| crystal | space group | case | functional | remark | result | measured |
|---|---|---|---|---|---|---|
| cubic Co | Fm-3m | - | DFT-PBE | - | bulk elastic modulus 212 GPa | bulk modulus = 182 GPa (300 K) |
| hexagonal CaMgCuS3 | P-62c | - | DFT-PBEsol | - | formation energy from the elements -1.10 eV atom⁻¹ | - |
| monoclinic AlIn5NAs5 | Pm | - | DFT-PBEsol | - | volume per atom 24.5 Å³/atom | - |
| cubic NaW2O6 | Fm-3m | - | DFT-PBEsol | - | a 7.685 Å; ρ 7.122 g cm⁻³; average nearest-neighbor distance ⟨dNN⟩ 2.010 Å | - |
| rhombohedral ordered ScIn0.5Al0.5O3 | R3 | - | DFT-PBEsol | - | formation energy from the elements -2.98 eV atom⁻¹ | - |
| monoclinic SnGeSiN4 | Pm | -3.6% biaxial strain in (100), no Poisson relaxation | DFT-PBE | - | average electron effective mass 0.36 m0 | - |
| trigonal SiSSe | P3m1 | - | revPBE+D3 | - | calculated energy gap 0.66 eV | - |
| trigonal ordered In0.25Ga0.75Se | P3m1 | - | PET-MAD-S 1.6+D3(BJ) (machine-learned potential) | without LO-TO splitting | maximum zone-center phonon frequency (no LO-TO splitting) 298 1/cm | - |
| zinc blende GaN | - | - | MACE-MPA-0 (machine-learned potential) | - | shear modulus (VRH average) 97.84 GPa; Hill-averaged Young's modulus 242.0 GPa; c11 222.1 GPa; c12 118.5 GPa; c44 149.6 GPa; VRH Poisson's ratio 0.236 | C11 = 285 GPa (4.7 K, picosecond acoustics); GaN (F-43m): Young's modulus = 293 GPa (film, Berkovich nanoindentation), C12 = 149 GPa (film, 515 nm, 295 K, surface Brillouin scattering), C44 = 157.7 GPa (film, 515 nm, 295 K, surface Brillouin scattering); GaN (P63mc): shear modulus = 118 GPa, Poisson's ratio = 0.18 (single crystal, 298 K) |
| Hg2Ga | P-62m | - | SevenNet-l3i5 (machine-learned potential) | - | volume per atom 24.9 Å³/atom | - |
| cubic Li3SbS4 | I-43m | - | DFT (r2SCAN) | doubtful | average electron effective mass 1.22 m0 | - |
| double perovskite Sr2VMoO6 | - | - | SevenNet-l3i5 (machine-learned potential) | not the ground state | volume per atom 12.8 Å³/atom | - |
| cubic WO3 | Pm-3m | -1% (001) biaxial strain | DFT-PBE | - | energy difference ΔE with respect to the unstrained lattice 5.865 meV atom⁻¹; mean in-plane stress (negative in compression) -6.987 GPa | - |
| cubic Ti3CoSi8 | Pm-3m | - | DFT (r2SCAN) | - | density of electronic states g(E) within roughly 0.4 eV on either side of the Fermi level 0.615 states/eV per atom | - |
| tetragonal HfMoN2F2 | P-4m2 | - | revPBE | - | largest atomic spin magnetic moment 1.757 μB | - |
| YSc2N3 | P-3m1 | - | DFT-PBEsol | - | a 3.256 Å; cell length c 7.974 Å; ρ 5.008 g cm⁻³; average nearest-neighbor distance ⟨dNN⟩ 2.287 Å; shortest Sc–neighbor distance in the first coordination shell 2.270 Å; maximum distance from Sc to its first-shell neighbors 2.273 Å | - |
| orthorhombic LaSb2 | Cmce | +1.2% (001) biaxial strain | DFT-PBEsol | - | mean in-plane stress (negative in compression) 1.180 GPa | - |
| CaF2-type CoSi2 | - | -2.25% (110) biaxial strain | revPBE | - | volume per atom 12.7 Å³/atom | unstrained CoSi2 (Fm-3m): volume = 12.87 Å³/atom (diffraction) |
| fluorite-type BaCl2 | - | +0.5% uniaxial deformation along [001] | DFT-PBEsol | doubtful | average electron effective mass 0.89 m0 | - |
| cubic Sn3N4 | I-43d | - | PET-OMAD-S+D3(BJ) (machine-learned potential) | - | bulk elastic modulus 80 GPa | Sn3N4 (γ, spinel, Fd-3m): bulk modulus = 149 GPa (equation of state) |
| monoclinic Zn2SbAsO7 | C2/m | with the lattice vectors of Zn2VAsO7 | DFT-PBEsol | - | harmonic mean of the directional hole effective masses 1.886 m0 | - |
| orthorhombic W2C | Pnnm | - | PET-OMAD-S (machine-learned potential) | - | ΔE (vs. P-31m phase) -5.65 meV atom⁻¹ | - |
| monoclinic ordered Ga0.75In0.25Bi | Cm | - | MACE-MPA-0 (machine-learned potential) | - | bulk elastic modulus 38 GPa | - |
| tetragonal CoNi2Si6 | I4/mmm | - | DFT-PBEsol | - | formation energy from the elements -0.52 eV atom⁻¹ | - |
| trigonal LaYO3 | P3m1 | - | DFT-PBEsol | - | frequency of the lowest Γ-point optical mode (negative values denote imaginary frequencies) 119.6 1/cm; mean clamped-ion dielectric constant 4.712 | - |
| tetragonal NaMgAs | P4/nmm | -0.5% uniaxial deformation along [100] | PET-OMat-S+D3(BJ) (machine-learned potential) | - | energy difference ΔE with respect to the unstrained lattice 0.131 meV atom⁻¹; uniaxial stress σ (positive in tension) -0.379 GPa | - |
| CsCl-type PdIn | - | +3% (001) biaxial strain | WC | without LO-TO splitting | maximum zone-center phonon frequency (no LO-TO splitting) 143 1/cm | - |
| monoclinic Ni3Al4 | C2/m | - | DFT (LDA) | - | volume per atom 13.5 Å³/atom | - |
| MnZnS2 | P-3m1 | on the lattice of MnZnSe2 | DFT-PBEsol | - | calculated energy gap 0.25 eV | - |
| hexagonal Co3NiCu3Zn | P-6m2 | under an applied pressure of 8 GPa | DFT (LDA) | - | calculated energy gap 0.00 eV | - |
| ScSb3SeTe5 | - | two-dimensional (2D) nanosheet | HSEsol | - | calculated energy gap 1.10 eV | - |
| trigonal PbZnTe2 | P3m1 | - | vdW-DF-cx | - | volume per atom 35.7 Å³/atom | - |